Calculated properties

HSE06@PBE run on alpha-quartz beryllium fluoride(0001) surface, 8.7 Å film finished: ionization potential = 11.5 eV
PBEsol run on orthorhombic tungsten semicarbide(001) surface, 10.4 Å film finished: density of states within about 0.2 eV of the Fermi level = 0.640 states/eV per atom
MACE-MPA-0 (machine-learned potential) run on copper iron selenide (space group P3m1) (remark: without LO-TO splitting) finished: highest zone-center phonon frequency = 237 cm⁻¹
HSE06 run on CdMnCl4 (space group P2/m), 2D sheet, 2 layers finished: electron affinity = 3.5 eV
rev-vdW-DF2 run on W2S3Se (space group P3m1), neutral Se-on-S antisite (site 2 of 3), 24-atom cell, from the pure elements (remark: doubtful: it includes the strain energy of another functional's geometry) finished: formation energy = 0.8 eV
PET-OMAD-S (machine-learned potential) run on InAuAl2P4 (space group Pmm2), P_Au[0], 32-atom cell, from the pure elements finished: formation energy = -0.9 eV
PBEsol run on tetragonal perovskite lead titanium oxide finished: mean electronic relative permittivity = 7.192, long-wavelength refractive index (mean over directions) = 2.682 [experiment: electronic permittivity 7 (300 K), refractive index 2.75 (tetragonal, at 589 nm)]
WC run on CdCrSe2(11-20) surface (space group R3m), 6.2 Å film finished: density of states within about 0.2 eV of the Fermi level = 0.376 states/eV per atom, spin polarisation near the Fermi level = 100 %, largest spin moment on one atom = 4.127 μB
SCAN run on wurtzite indium(III) phosphide (space group P6_3mc) finished: calculated smallest direct gap = 0.856 eV [experiment: InP (P63mc): band gap 1.42 eV (nanostructure, 300 K, photoluminescence)]
r2SCAN run on NiZnS4(010) surface (space group P2_1/c), 5.7 Å film finished: density of states within about 0.2 eV of the Fermi level = 0.597 states/eV per atom
LDA run on GaGeTe, sheet finished: ionization potential = 5.2 eV
PBE run on OsO3 (space group Pm-3m) finished: lattice constant a = 3.757 Å
HSE06 run on Sc5InN6 (space group C2/m), (100) surface, 6.8 Å film finished: ionization potential = 4.3 eV
LAK run on Pb2SnSSe2(11-20) surface (space group P3m1), 8.6 Å film finished: calculated band gap = 1.3 eV
PBEsol run on NbMo5 (space group Cmmm) finished: density of states within about 0.2 eV of the Fermi level = 0.550 states/eV per atom
HSEsol run on TiSiN2O (space group Cc) finished: calculated band gap = 3.6 eV
MACE-MPA-0 (machine-learned potential) run on ZrPtGe2 (space group Pmn21) finished: formation energy = -0.6 eV per atom
PBE run on zinc blende ZnSe (space group F-43m) finished: highest zone-centre vibration of the computed cell = 198.9 cm⁻¹
MACE-MPA-0+D3(BJ) (machine-learned potential) run on TaNbCl8 (space group C2) finished: volume = 25 Å³ per atom
PBE run on filled skutterudite LaOs4P12, Te_P, 1 in 24 (remark: doubtful: it includes the strain energy of another functional's geometry) finished: substitution energy = 1.2 eV
r²SCAN+rVV10 run on GeBiSbTe4 (space group R3m), 2D sheet, 2 layers (remark: doubtful) finished: electron affinity = 4.4 eV
PW91 run on RhRu2 (space group P-3m1), (10-11) surface, 11.0 Å film finished: density of states within about 0.2 eV of the Fermi level = 1.327 states/eV per atom
PBEsol run on Ti3Nb3Bi2(10-10) surface (space group R32), 8.7 Å film finished: density of states within about 0.2 eV of the Fermi level = 1.087 states/eV per atom
rSCAN run on BiSbSeTe2 (space group C2/m), 2D sheet, 1 layer finished: electron affinity = 4.3 eV